Simulation summary

MoSi2-type HfPd2
functional: DFT-r2SCAN
bulk modulus K: 174 GPa

ytterbium palladium boride YbPd3B (Pm-3m)
functional: DFT-HSE06
calculated band gap E_g: 0.0 eV

intermetallic WNi3 (Pm-3n)
functional: DFT-r2SCAN
bulk modulus K: 268 GPa

ZrNi7 (P-6m2), on the lattice of TaNi7
functional: DFT-r2SCAN
DOS near E_F (about ±0.2 eV): 1.297 states/eV per atom
spin polarization around the Fermi energy: -67.88 %
maximum atom-resolved spin moment: 0.556 Bohr magnetons

TiPd2 (I4/mmm), -3% uniaxial strain along [100]
functional: WC
DOS near E_F (about ±0.2 eV): 0.610 states/eV per atom
mean carrier speed at the Fermi energy: 3.524 10⁵ m/s

rhombohedral lanthanum iron oxide
functional: DFT-r2SCAN
volume per atom: 12 Å^3/atom
experimental value: LaFeO3 (Pnma): volume 12.10 Å³/atom (50 K, diffraction)

lanthanum nickel carbide La3Ni2C6 (I4/mmm)
functional: DFT-r2SCAN
volume per atom: 15 Å^3/atom

intermetallic CuNi4In (P-6m2)
functional: SevenNet-l3i5 (machine-learned potential)
E_form: 0.1 eV per atom

strontium vanadium oxide SrV2O5 (Pmmn)
functional: DFT-r2SCAN
volume per atom: 13 Å^3/atom

Ga5AlN2As4 (Cm), +3% uniaxial strain along [001]
functional: DFT-PBEsol
volume per atom: 18 Å^3/atom

layered perovskite lanthanum dititanate (P21)
functional: AM05
effective mass of electrons: 1.41 m₀

TiTa3SSe7 (Pm)
functional: r²SCAN+D3(BJ)
DOS near E_F (about ±0.4 eV): 0.595 states/eV per atom

β-InSe (P63/mmc), at 2 GPa
functional: DFT (LDA)
lowest q = 0 optical phonon frequency ν_opt (minus sign if imaginary): 24.30 cm^-1

silver copper phosphide AgCu5P (P4/mmm), +2.4% equibiaxial strain in (100), other strain components zero
functional: DFT-r2SCAN
DOS near E_F (about ±0.2 eV): 0.327 states/eV per atom
strain-induced change in total energy: 11.90 meV/atom
⟨σ_∥⟩ (tension positive): 6.211 GPa

In7NAs6 (R3m)
functional: DFT-PBEsol
volume per atom: 26 Å^3/atom

Si20H46N2O2Zn2 (P-1)
functional: r²SCAN+D3(BJ)
volume per atom: 13 Å^3/atom

Cu2ZnSi2 (C2/m), on the lattice of Ag2ZnSi2
functional: DFT-PBEsol
calculated band gap E_g: 0.0 eV

magnesium molybdenum nitride Mg3MoN3 (Cmcm), -0.8% (001) biaxial strain
functional: DFT-r2SCAN
unit-cell parameter a: 8.332 Å
b lattice parameter: 8.612 Å
cell parameter along the c axis: 4.441 Å
crystallographic density D_x: 4.396 g/cm^3
nearest-neighbor distance averaged over all atoms: 2.017 Å
shortest center-to-vertex distance in the Mg coordination polyhedron: 2.106 Å

scheelite-type calcium molybdenum oxide, +1.6% equibiaxial strain in (100), other strain components zero
functional: DFT-PBEsol
hole conductivity effective mass (directional harmonic mean): 2.158 m₀
strain-induced change in total energy: 3.001 meV/atom
⟨σ_∥⟩ (tension positive): 2.724 GPa

sodium ruthenium iron phosphide NaRuFeP2 (C2)
functional: PBEsol+DMFT
largest paramagnetic-state d-shell local moment at long times: 0.318 Bohr magnetons
highest instantaneous on-site magnetic moment of the d electrons: 1.716 Bohr magnetons
quasiparticle mass enhancement factor m*/m_b: 1.292

ordered Hf0.25Zr0.5Ti0.25Te2 (P2/m)
functional: DFT-r2SCAN
DOS near E_F (about ±0.4 eV): 0.325 states/eV per atom

intermetallic PtNi (Pmmn), ε_[001] = +2%, uniaxial
functional: PBEsol+SOC
DOS near E_F (about ±0.2 eV): 1.616 states/eV per atom
maximum atom-resolved spin moment: 0.668 Bohr magnetons
largest orbital moment magnitude on any atom: 0.064 Bohr magnetons
experimental value: unstrained Ni0.5Pt0.5 (alloy, Fm-3m): ordered moment 0.28 μB (for Ni, magnetic diffuse neutron scattering)

Mo5Ag2 (C2/m)
functional: DFT-PBEsol
DOS near E_F (about ±0.2 eV): 0.783 states/eV per atom

intermetallic Y2AuMg (Fm-3m), +2% equibiaxial strain in (111), other strain components zero
functional: DFT-HSE06
calculated band gap E_g: 0.0 eV